{"compound": "LuH2O2Cl", "space_group": "Pnma", "system": "N substituting for O (NO) (site 1 of 2), 1 in 16", "method": "DD-RSH-CAM", "remark": "doubtful", "computed width of the largest electronic gap close to EF [eV]": 4.771}
{"compound": "Ba3SrTa2O9", "space_group": "P63/m", "method": "r2SCAN0", "computed width of the largest electronic gap close to EF [eV]": 6.933, "computed gap between the highest occupied and lowest unoccupied levels [eV]": 6.933}
{"compound": "wurtzite GaAs", "system": "Sb substituting for As (SbAs), 1 in 24", "method": "HSE06 hybrid DFT", "computed width of the largest electronic gap close to EF [eV]": 1.255, "computed gap between the highest occupied and lowest unoccupied levels [eV]": 1.255, "measured": "undoped GaAs (zincblende, F-43m): band gap 1.42 eV (300 K, spectroscopic ellipsometry)"}
{"compound": "NaCaClBr2", "space_group": "Cmcm", "system": "Te substituting for Br (TeBr), 1 in 12", "method": "HSE06+SOC", "computed width of the largest electronic gap close to EF [eV]": 2.291, "computed gap between the highest occupied and lowest unoccupied levels [eV]": 1.943, "cell spin magnetic moment [μB]": 0.905, "highest spin magnetic moment among all atomic sites [μB]": 0.524, "largest orbital moment magnitude on any atom [μB]": 0.052}
{"compound": "K2HgGeSe4", "space_group": "I-42m", "system": "S substituting for Se (SSe), 1 in 16", "method": "HSE06 hybrid DFT", "computed width of the largest electronic gap close to EF [eV]": 2.522, "computed gap between the highest occupied and lowest unoccupied levels [eV]": 2.522}
{"compound": "Mg3Cd3Zn2O8", "space_group": "Amm2", "method": "DD-r2SCANH", "computed width of the largest electronic gap close to EF [eV]": 2.936, "computed gap between the highest occupied and lowest unoccupied levels [eV]": 2.936}
{"compound": "Pb3Ti2SnO9", "space_group": "Pmm2", "system": "neutral Ti vacancy (VTi), 30-atom cell", "method": "DFT (PBEsol)", "computed width of the largest electronic gap close to EF [eV]": 1.708, "computed gap between the highest occupied and lowest unoccupied levels [eV]": 0.000}
{"compound": "Si", "space_group": "P21/m", "system": "neutral He interstitial (He_{i}), 36-atom cell", "method": "HISS", "computed width of the largest electronic gap close to EF [eV]": 1.674, "computed gap between the highest occupied and lowest unoccupied levels [eV]": 1.674, "measured": "undoped Si (cubic, Fd-3m): band gap 1.12 eV (298 K)"}